First-principles data

Formula; Symmetry; Case; measured; Theory; Remark; Highest-frequency Γ mode without LO–TO splitting [1/cm]
tetragonal Al4PAs2Sb; P-42m; -; -; PBEsol; without LO-TO splitting; 388
α-carbon monoxide; P2_13; pressure: 1 GPa; CO (P213) at ambient pressure: highest zone-centre phonon 2139 cm⁻¹ (Raman scattering); r2SCAN+D3(BJ); without LO-TO splitting; 2194